First-principles data

r2SCAN+rVV10 predicts that C₁₆H₁₆CuO₄ (space group P1̄, #2) has a volume of 9.2 Å³/atom. DFT (r2SCAN) gives Mg6IrZn (space group I4/mmm) a field gradient Vzz (Zn) of 3.08 ×10²¹ V/m², a field gradient's asymmetry (Zn) of 0.00, a quadrupole coupling size (Zn) of 9.09 MHz and a highest NQR line (Zn) of 2.73 MHz. r2SCAN+rVV10 predicts that BaAuVTe₃ (space group P2₁/m, #11) has a site moments (V) of 2.29 μB. r2SCAN+U predicts that NiPt₁₂O₁₆ (space group P1̄, #2) has a nearest neighbours (Pt–O) of 1.97 Å and a nearest neighbours (Ni–O) of 2.13 Å. r2SCAN+rVV10 predicts that Sc₄BiSb₃ (space group I4/mmm, #139) has a mean Bader charge (Sc) of 1.57 e, a mean Bader charge (Bi) of -1.49 e and a mean Bader charge (Sb) of -1.60 e. DFT (r2SCAN) predicts that CaY2Pd3 (space group P4/mmm) has a nearest neighbours (Y–Pd) of 2.94 Å and a nearest neighbours (Ca–Pd) of 3.15 Å. DFT (r2SCAN) gives V₄Mo₃Pd (space group P4/mmm, #123) a states at the Fermi level of 0.70 per eV per atom. DFT (r2SCAN) gives LaAu2Al (space group R-3m) a unscreened plasma energy of free electrons of 5.30 eV, a least unscreened plasma energy over polarisations of 3.47 eV, a lowest plasmon of 12.38 eV, a plasmonic quality −ε1/ε2 at 633 nm of 0.46, a sunlight absorbed by an opaque piece of 36 % and a daylight through a 10 nm film of 42 %. DFT (r2SCAN) gives La5Mg3 (space group Cmmm) a plasma frequency of 2.58 eV, a rms Fermi velocity of 2.60 ×10⁵ m/s, a resistivity times mean free path of 20.9 ×10⁻¹⁶ Ω m², a lowest plasma frequency of 2.21 eV, a highest plasma frequency of 2.77 eV and a resistivity times mean free path along best axis of 18.6 ×10⁻¹⁶ Ω m². DFT (r2SCAN) predicts that MgPd9Bi2 (space group P4/mmm) (remark: metallic, and in good metals electrons carry most of the heat) has a bulk over shear modulus of 2.87, a longitudinal sound speed of 4.24 km/s, a transverse sound speed of 2.07 km/s, a mean sound speed of 2.32 km/s, a Debye temperature of 271 K and a minimum lattice thermal conductivity of 0.72 W/(m K). DFT (r2SCAN) gives MoNi2Rh (space group Pmm2) a plasma frequency of 3.22 eV, a rms Fermi velocity of 2.70 ×10⁵ m/s, a resistivity times mean free path of 13.9 ×10⁻¹⁶ Ω m², a lowest plasma frequency of 2.94 eV, a highest plasma frequency of 3.58 eV and a resistivity times mean free path along best axis of 11.6 ×10⁻¹⁶ Ω m². r2SCAN+U predicts that Ba₂CePuO₆ (space group P2₁/c, #14) has a sizes of spin moments (with spin-orbit coupling, Pu) of 3.37 μB and a net spin moment (with spin-orbit coupling) of 3.83 μB per formula unit. DFT (r2SCAN) gives KGaF₄ (space group Pnma, #62) a volume of 14.5 Å³/atom. When it is measured, the volume is 14.56 Å³/atom (diffraction). DFT (r2SCAN) predicts that SrRhCuH6 (space group P312) has a mean electron effective mass of 0.73 m_e. DFT (r2SCAN) gives YPd₂Al₂ (space group I4/mmm, #139) an absorption of a small sphere in water (400 to 700 nm) of 33 μm²/μm³ and an absorption of a small sphere in water (700 to 1350 nm) of 2.8 μm²/μm³. DFT (r2SCAN) predicts that CmNiPb (space group Pnma, #62) has a formation energy of -0.38 eV/atom.